Within DFT-PBE, layered LiRhO2 (R-3m) is found to have a volume per atom of 9.8 Å³/atom. La2Se2S (P-3m1) was studied in vdW-DF-cx (remark: doubtful: it relaxed to a cell whose proportions differ from the given one's by over 8%), where its calculated bandgap equals 1.49 eV. Nb2RuC (P6_3/mmc) was studied in DFT-PBEsol (remark: without LO-TO splitting), where its highest phonon wavenumber at q = 0 (without LO–TO splitting) equals 648 cm⁻¹. tetragonal PTO (P4mm) (at 10 GPa) was studied in DFT-PBEsol (remark: doubtful), where its average electron effective mass equals 0.67 m_0. Experiment gives SiC (P63mc) a formation enthalpy of -65.2 kJ/mol (6H, 298 K). Within DFT-r2SCAN, moissanite-6H (silicon carbide) (started as P63mc (form 2)) (remark: doubtful: it includes the strain energy of another functional's geometry) is found to have a formation enthalpy of -0.36 eV/atom. Within DFT-PBEsol, B3NP2 (Imm2) is found to have a harmonic mean of the directional hole effective masses of 0.282 m_0, an arithmetic mean of the Voigt and Reuss shear moduli of 190.1 GPa, a VRH Young's modulus of 436.8 GPa, an isotropic Poisson ratio (VRH) of 0.149 and an empirically predicted hardness H_V of 28.70 GPa. When unstrained Pt (Fm-3m) is measured, the plasma energy is 6.6 eV (300 K, infrared Drude fit). Within DFT-PBE, platinum (Pt) (+1.2% shear strain between [110] and [001]) is found to have a density of states N(E) averaged over approximately E_F ± 0.2 eV of 1.775 states/eV per atom, an average v_F of 4.288 10⁵ m/s, a polarization-averaged intraband plasma energy of 8.878 eV and a mean ρ_0 × λ over crystal directions of 3.498 10⁻¹⁶ Ω m². As measured, PtAl (cubic, P213) at ambient pressure has a = 4.85 Å. As measured, PtAl (P213) at ambient pressure has a density of 12.8 g/cm³ (X-ray). Within DFT-PBEsol, FeSi-type PtAl (at 2.5 GPa) is found to have a cell length a of 4.849 Å, a density ρ of 12.94 g/cm³, an average nearest-neighbor distance ⟨d_NN⟩ of 2.587 Å, a d_min(Pt–first shell) of 2.587 Å, a maximum distance from Pt to its first-shell neighbors of 2.603 Å and a (V − V_0)/V_0 of -1.190 %. As measured, AgCl (Fm-3m) has a C12 of 39.1 GPa (at a low temperature, from ultrasonic speeds of sound, on a single crystal). As measured, AgCl (Fm-3m) at ambient pressure has a Young's modulus of 20 GPa and a C11 of 60.1 GPa (single crystal, 293 K, ultrasonic). As measured, AgCl (rocksalt, Fm-3m) at ambient pressure has a shear modulus of 8.1 GPa. Within DFT-PBEsol, rock-salt AgCl (Fm-3m) (at 6 GPa) is found to have a harmonic mean of the directional hole effective masses of 0.560 m_0, an arithmetic mean of the Voigt and Reuss shear moduli of 7.43 GPa, a VRH Young's modulus of 21.68 GPa, an elastic stiffness coefficient c11 of 133.2 GPa and an elastic stiffness coefficient c12 of 64.00 GPa. Within DFT-PBEsol, sederholmite (nickel selenide) is found to have a 300 K lattice-scattering resistivity in the basal plane of 30.66 μΩ-cm, a ρ_ph(300 K) along c of 18.86 μΩ-cm, an electron-phonon mass enhancement parameter λ of 0.691 and an electronic mean free path at T = 300 K of 4.152 nm. NbC (P-6m2) (on the lattice of NbN) was studied in MS2, where its density of states N(E) averaged over approximately E_F ± 0.2 eV equals 0.714 states/eV per atom and its average v_F equals 4.117 10⁵ m/s. Experimentally, unstrained C (diamond, Fd-3m) has an electron mass of 0.386 m_e (single crystal, conductivity, time-resolved cyclotron resonance). carbon (C) (Fd-3m) (+1% biaxial strain in the (001) plane) was studied in DFT (LDA), where its average electron effective mass equals 0.40 m_0. Within DFT-PBEsol, In4P3Bi (I-42m) is found to have an arithmetic mean of the Voigt and Reuss shear moduli of 25.94 GPa, a VRH Young's modulus of 67.42 GPa, an elastic stiffness coefficient c11 of 79.23 GPa, an elastic stiffness coefficient c12 of 44.33 GPa, an elastic stiffness coefficient c13 of 44.72 GPa and an elastic stiffness coefficient c33 of 78.35 GPa. Within DFT-PBEsol, Ga2AlAs3 (I-4m2) (+0.75% uniaxial strain along [100]) is found to have a frequency of the lowest Γ-point optical mode (negative values denote imaginary frequencies) of 70.79 cm⁻¹, a direction-averaged lattice contribution to the thermal conductivity at 300 K of 28.68 W/mK, a lattice thermal conductivity κ_⊥ (normal to c) at 300 K of 32.22 W/mK and a direction-averaged lattice contribution to the thermal conductivity at 300 K with every element isotopically pure of 29.06 W/mK. 3R-CaGe2 (R-3m) was studied in rev-vdW-DF2, where its density of states N(E) averaged over approximately E_F ± 0.2 eV equals 0.169 states/eV per atom and its average v_F equals 4.646 10⁵ m/s. In the lab, AlN (P63mc) shows a bulk modulus of 210 GPa (wurtzite, 300 K, adiabatic, derived from single-crystal stiffnesses). aluminum nitride (AlN) was studied in PET-OMAD-S (machine-learned potential), where its bulk modulus K equals 193 GPa.